Calculated properties

Crystal	Symmetry	System	Functional	Calculated band gap [eV]	expt.
indium metal (In)	Im-3m	(110) facet, 10.5-Å-thick slab	PW91	0.00	bulk In (I4/mmm): band gap = 0 eV (a metal, no gap)
LaNiAlSb	Pmn21	-	GGA-PBE	0.00	-
indium(II) telluride (InTe)	P6_3/mmc	sheet, 3 layers thick	PBE+D3(BJ)	0.69	InTe (P63/mmc): band gap = 2.1 eV (film, 1 layer, scanning tunnelling spectroscopy)
Rb4HCl3	P4/mmm	(110) facet, 6.5-Å-thick slab	PBE0@PBE	4.56	-
TaAsO5	C2/c	-	PBEsol0	5.96	-
WRuN	P4/nmm	-	vdW-DF-C09	0.00	-
In2S2Te	C2	-	GGA-PBE	0.00	-
In2NP	P3m1	(11-20) facet, 3.9-Å-thick slab	PBE+D3	1.55	-
Sc2InAl2N5	C2/m	(100) surface, 17.6 Å film	GGA-PBEsol	0.48	-
rock-salt titanium(IV) carbide	Fm-3m	(001) facet, 4.3-Å-thick slab	BLYP	0.00	-
Pb3SSeTe	P3m1	(11-20) facet, 10.9-Å-thick slab	PW91	0.63	-
potassium aluminium molybdate (KAlMo2O8)	P-3m1	(10-10) facet, 9.7-Å-thick slab	HSE06@PBE	2.13	-